Computed values

Q: What does RPBE give for a 2D sheet of BiSbSe3?
A: The enthalpy of formation is -0.28 eV per atom.

Q: What does PBEsol give for BaSrHfPbO6 [P4_2/mmc, No. 131]?
A: The enthalpy of formation is -2.56 eV per atom.

Task: estimate the PBEsol result for MgHg2ZnS4 [P3m1].
Answer: enthalpy of formation -0.62 eV per atom

Task: estimate the TPSS result for Ga2TeS [Ima2, No. 46] (remark: doubtful: it includes the strain energy of another functional's geometry).
Answer: enthalpy of formation -0.35 eV per atom

Q: What does PET-OMat-S (machine-learned potential) give for tantalum nitride (TaN) [P6_3mc, No. 186]?
A: The enthalpy of formation is -0.75 eV per atom.
Measurements on TaN (phase not stated) find a formation enthalpy of -252 kJ/mol (298 K).

Task: estimate the LDA result for SbGaAs2 [R3m].
Answer: enthalpy of formation 0.07 eV per atom

Task: estimate the PBE+U result for K3PdMnO4 [Cmcm, No. 63].
Answer: enthalpy of formation -1.61 eV per atom

Q: What does PBE+D3(BJ) give for InGa3Se4 [P3m1, No. 156]?
A: The enthalpy of formation is -0.53 eV per atom.

Task: estimate the PBEsol result for manganese disilicide (MnSi2) [I4/mcm, No. 140].
Answer: enthalpy of formation -0.36 eV per atom

Q: What does WC give for tetragonal SZO (remark: doubtful: it includes the strain energy of another functional's geometry)?
A: The enthalpy of formation is -3.37 eV per atom.
Measurements on SrZrO3 (orthorhombic perovskite, Pnma) find a formation enthalpy of -1768 kJ/mol (powder, 298.15 K, emf third-law analysis combined with binary oxide data).

Task: estimate the PET-OMat-S (machine-learned potential) result for AgCuIn2Se4 [Aem2, No. 39].
Answer: enthalpy of formation -0.40 eV per atom

Task: estimate the rev-vdW-DF2 result for HfTa2C2Si [P3m1, No. 156] (remark: doubtful: it includes the strain energy of another functional's geometry).
Answer: enthalpy of formation -0.68 eV per atom

Task: estimate the r2SCAN result for Zr2CH [R-3m, No. 166] (remark: doubtful: it includes the strain energy of another functional's geometry).
Answer: enthalpy of formation -0.79 eV per atom

Q: What does WC give for Fe13Ge3 [Pm-3m, No. 221] (remark: doubtful: it includes the strain energy of another functional's geometry)?
A: The enthalpy of formation is -0.10 eV per atom.

Q: What does SevenNet-0 (machine-learned potential) give for LiPbAs [P42/mmc] (remark: doubtful: it relaxed to a cell whose proportions differ from the given one's by over 8%)?
A: The enthalpy of formation is -0.18 eV per atom.

Task: estimate the SevenNet-l3i5 (machine-learned potential) result for YGa2AlO6 [R3, No. 146].
Answer: enthalpy of formation -2.48 eV per atom

Q: What does PBEsol give for SnPtS4 [P3m1] (remark: doubtful: it includes the strain energy of another functional's geometry)?
A: The enthalpy of formation is -0.41 eV per atom.

Task: estimate the PBE+U result for Ag2SnMn3O8 [Cmc2_1, No. 36].
Answer: enthalpy of formation -1.54 eV per atom

Task: estimate the PBE result for Na2VF6 [P-3m1, No. 164].
Answer: enthalpy of formation -2.81 eV per atom

Q: What does r2SCAN give for MoSnS4 [P-6m2, No. 187] (remark: doubtful: it includes the strain energy of another functional's geometry)?
A: The enthalpy of formation is -0.50 eV per atom.

Task: estimate the PBE+D3(BJ) result for NbMo3Se8 [P-6m2].
Answer: enthalpy of formation -0.71 eV per atom

Task: estimate the LDA result for AuAlSSe [Pmm2, No. 25] (remark: doubtful: it includes the strain energy of another functional's geometry).
Answer: enthalpy of formation -0.35 eV per atom

Task: estimate the BLYP result for Sc3HfCu8 [R3m, No. 160] (remark: doubtful: it includes the strain energy of another functional's geometry).
Answer: enthalpy of formation -0.19 eV per atom

Task: estimate the RPBE result for WMoO5 [I4mm, No. 107] (remark: doubtful: it includes the strain energy of another functional's geometry).
Answer: enthalpy of formation -1.75 eV per atom

Q: What does PET-OMat-S (machine-learned potential) give for Zn5S3Se2 [R3m, No. 160]?
A: The enthalpy of formation is -0.76 eV per atom.

Q: What does PET-OMat-S (machine-learned potential) give for a 2D sheet of TiSnS2Se2?
A: The enthalpy of formation is -0.73 eV per atom.

Q: What does PET-OMat-S (machine-learned potential) give for FeMn3 [Pmmm]?
A: The enthalpy of formation is -0.01 eV per atom.

Task: estimate the MACE-MPA-0 (machine-learned potential) result for Hf2CS2 [I4/mmm, No. 139] (remark: doubtful: it includes the strain energy of another functional's geometry).
Answer: enthalpy of formation -0.87 eV per atom

Task: estimate the PBE result for Ga5AlP6 [Cm, No. 8].
Answer: enthalpy of formation -0.44 eV per atom

Task: estimate the rev-vdW-DF2 result for AlB2P3 [Fmm2, No. 42].
Answer: enthalpy of formation 0.12 eV per atom

Task: estimate the LDA result for Cu4SnAs [P4mm] (remark: doubtful: it includes the strain energy of another functional's geometry).
Answer: enthalpy of formation 0.04 eV per atom

Task: estimate the WC result for Pb3Zr2TiO9 [Pm].
Answer: enthalpy of formation -2.57 eV per atom